{"compound": "MoYSe₃", "space_group": "P3m1, trigonal", "system": "(0001) biaxial strain, ε = +2.4%", "method": "r2SCAN", "density of states within about 0.2 eV of the Fermi level [states/eV per atom]": 0.352, "spin polarisation near the Fermi level [%]": -32.13, "largest spin moment on one atom [μB]": 1.787}
{"compound": "zinc-blende indium phosphide", "space_group": "F4̄3m, cubic", "system": "under uniaxial strain of -1% in the [111] direction", "method": "Vashishta (force field)", "lowest optical phonon at the zone centre (negative if imaginary) [cm⁻¹]": 322.9}
{"compound": "GaMo₃", "space_group": "Cmmm, orthorhombic", "measured": "GaMo3 (Pm-3n): volume = 15.05 Å³/atom (35 K, diffraction)", "method": "r2SCAN", "volume [Å³/atom]": 15.5}
{"compound": "FeInLa₂O₆", "space_group": "R3̄, rhombohedral", "method": "MACE-MPA-0 (machine-learned potential)", "remark": "without LO-TO splitting", "highest zone-center phonon [cm-1]": 549}
{"compound": "In₂SeS", "space_group": "P6̄m2, hexagonal", "method": "PET-OMAD-S+D3(BJ) (machine-learned potential)", "lowest optical phonon at the zone centre (negative if imaginary) [cm⁻¹]": 22.69}
{"compound": "platinum disulfide", "space_group": "P3̄m1, trigonal", "system": "under uniaxial strain of -0.8% in the [11̄00] direction", "measured": "unstrained PtS2 (CdI2 type, P-3m1): a = 3.537 Å; unstrained PtS2 (P-3m1): density = 7.85 g/cm³ (300 K)", "method": "PBE+D3(BJ)", "lattice constant a [Å]": 3.560, "lattice constant c [Å]": 4.691, "density [g/cm³]": 8.318, "mean distance to the nearest neighbour [Å]": 2.386, "shortest distance from Pt to its first shell of neighbours [Å]": 2.386, "longest distance from Pt to its first shell of neighbours [Å]": 2.392}
{"compound": "silver", "space_group": "C2/m, monoclinic", "system": "(001) biaxial strain, ε = -2.4%", "method": "rVV10", "density of states within about 0.2 eV of the Fermi level [states/eV per atom]": 0.277, "mean Fermi velocity [10⁵ m/s]": 13.94, "energy relative to the unstrained cell [meV/atom]": 6.222, "mean in-plane stress, positive in tension [GPa]": -2.359}
{"compound": "WNbO₅", "space_group": "I4mm, tetragonal", "method": "r2SCAN", "volume [Å³/atom]": 18.3}
{"compound": "Ti₃ZrO₈", "space_group": "Cm, monoclinic", "system": "(100) biaxial strain, ε = +2.4%", "method": "PET-OMat-S (machine-learned potential)", "volume [Å³/atom]": 13.3}
{"compound": "BiRuO3", "space_group": "R3c", "system": "+3% biaxial strain in the (0001) plane", "method": "WC", "density of states within about 0.2 eV of the Fermi level [states/eV per atom]": 0.632}
{"compound": "alpha-AuO₂F₆", "system": "(001) biaxial strain, ε = +4.5%", "method": "rev-vdW-DF2", "energy relative to the unstrained cell [meV/atom]": 1.784, "mean in-plane stress, positive in tension [GPa]": 0.573}
{"compound": "Zr₃C₂", "space_group": "P6₃/mmc, hexagonal", "method": "r2SCAN", "lattice constant a [Å]": 3.325, "lattice constant c [Å]": 16.59, "density [g/cm³]": 6.224, "mean distance to the nearest neighbour [Å]": 2.275}
{"compound": "VTaC₂", "space_group": "P6̄m2, hexagonal", "method": "PET-OMat-S (machine-learned potential)", "volume [Å³/atom]": 12.1}
{"compound": "SnGeSi₁₄", "space_group": "P4̄2m, tetragonal", "method": "PET-MAD-S 1.6 (machine-learned potential)", "volume [Å³/atom]": 21.1}
{"compound": "Co₇Mo₃Ti₃", "space_group": "R3m, rhombohedral", "system": "(112̄0) biaxial strain, ε = -0.75%", "method": "PBEsol", "volume [Å³/atom]": 12.2}
{"compound": "tin dioxide", "system": "sheet, uniaxially strained in-plane by +1%, normal to a shortest lattice vector", "method": "PBE", "electron affinity [eV]": 5.78}
{"compound": "WMoCuAl5", "space_group": "P4/mmm", "system": "-1.6% biaxial strain in the (001) plane", "method": "PW91", "volume [Å³/atom]": 14.4}
{"compound": "SnPbFe₃", "space_group": "R3̄m, rhombohedral", "method": "SevenNet-l3i5 (machine-learned potential)", "shear modulus (Hill average) [GPa]": 32.01, "Young's modulus (Hill average) [GPa]": 85.83, "elastic constant C11 [GPa]": 152.8, "elastic constant C12 [GPa]": 82.49, "elastic constant C13 [GPa]": 51.39, "elastic constant C33 [GPa]": 138.3}
{"compound": "ScGaAl2O6", "space_group": "R3", "system": "+1.2% biaxial strain in the (10-10) plane", "method": "LDA", "lattice constant c [Å]": 13.55, "density [g/cm³]": 4.632, "mean distance to the nearest neighbour [Å]": 1.892, "shortest distance from Sc to its first shell of neighbours [Å]": 2.007, "longest distance from Sc to its first shell of neighbours [Å]": 2.201, "strain normal to the (10-10) plane [%]": -0.899}
{"compound": "Au₂YBaO₅", "space_group": "P4/mmm, tetragonal", "method": "PBE", "formation energy [eV/atom]": -1.46}
{"compound": "vanadium pentasulfide", "space_group": "Cmmm, orthorhombic", "system": "optimized from a Cmmm geometry", "method": "LDA", "density of states within about 0.2 eV of the Fermi level [states/eV per atom]": 0.587, "spin polarisation near the Fermi level [%]": 13.24, "largest spin moment on one atom [μB]": 0.542}
{"compound": "WC-type niobium nitride", "space_group": "P6̄m2, hexagonal", "system": "(0001) biaxial strain, ε = +1%", "measured": "unstrained NbN (P-6m2): volume = 10.44 Å³/atom (diffraction)", "method": "r2SCAN", "volume [Å³/atom]": 11.0}
{"compound": "L12 FeNi3", "space_group": "Pm-3m", "method": "SevenNet-l3i5 (machine-learned potential)", "formation energy [eV/atom]": -0.09}
{"compound": "BiPb", "space_group": "C2/m, monoclinic", "system": "(001) biaxial strain, ε = +0.8%", "method": "RPBE", "density of states within about 0.2 eV of the Fermi level [states/eV per atom]": 0.543}
{"compound": "CuKH₃", "space_group": "I4/mcm, tetragonal", "method": "PET-OMat-S+D3(BJ) (machine-learned potential)", "volume [Å³/atom]": 11.1}
{"compound": "AlB₃N₄", "space_group": "Imm2, orthorhombic", "method": "PBE+D3(BJ)", "lattice constant a [Å]": 2.641, "lattice constant c [Å]": 4.715, "density [g/cm³]": 2.452, "mean distance to the nearest neighbour [Å]": 1.500}
{"compound": "Zr₃HfO₈", "space_group": "I4̄2m, tetragonal", "system": "under uniaxial strain of +2% in the [110] direction", "method": "PBEsol", "calculated band gap [eV]": 4.05}
{"compound": "In2GaAlAs4", "space_group": "Pmm2", "system": "+2.4% shear strain between [100] and [001]", "method": "LDA", "energy relative to the unstrained cell [meV/atom]": 1.988, "shear stress [GPa]": 1.071}
{"compound": "Pb2HfTiO6", "space_group": "Pmm2", "method": "MACE-MPA-0 (machine-learned potential)", "volume [Å³/atom]": 14.0}
{"compound": "titanium dioxide", "space_group": "P6₂22, hexagonal", "measured": "TiO2 (P42/mnm): volume = 10.38 Å³/atom (diffraction)", "method": "PBE", "volume [Å³/atom]": 20.2}
{"compound": "Al8C3N4", "space_group": "R-3m", "system": "at 5 GPa", "measured": "Al8C3N4 (R-3m) at ambient pressure: volume = 10.93 Å³/atom (diffraction)", "method": "PBEsol", "volume [Å³/atom]": 10.8}
{"compound": "Mg6Zn2Te7Se", "space_group": "Imm2", "system": "-0.75% biaxial strain in the (001) plane", "method": "PBEsol", "lattice constant a [Å]": 8.339, "lattice constant b [Å]": 11.26, "lattice constant c [Å]": 8.473, "density [g/cm³]": 5.213, "mean distance to the nearest neighbour [Å]": 2.667, "shortest distance from Mg to its first shell of neighbours [Å]": 2.589}